Simulation summary

Cs3ReH6 [Fm-3m]; SCAN; magnetic moment: 0.2 μB per atom
AuCu3-type uranium trialuminide; PBEsol (remark: not the ground state); volume: 19 Å³ per atom; vs experiment: volume 19.23 Å³/atom (diffraction)
LaMnSb2 [P4/nmm]; PBEsol+SOC; calculated band gap: 0.0 eV
GeSiO4 [C2221], +1.5% biaxial strain in the (010) plane, other dimensions held; HSE06@PBE; calculated band gap: 6.3 eV
B11 TiAu [No. 129], +1.6% strain applied along the [001] axis; PBEsol+DMFT; largest lasting moment of a d shell in the paramagnet: 0.099 μB; largest instantaneous moment of a d shell: 1.657 μB; mass enhancement of the quasiparticles: 1.146
cubic caesium silver bismuth chloride, (001) plane strained biaxially by -1.5%; evGW@r²SCAN; calculated band gap: 3.9 eV; vs experiment: unstrained Cs2AgBiCl6 (Fm-3m): band gap 2.8 eV (indirect)
RbIBr [Cm]; HSE06 (remark: doubtful: it includes the strain energy of another functional's geometry); formation energy: -1.2 eV per atom
PtAg [Fd-3m]; vdW-DF3-opt2; volume: 16 Å³ per atom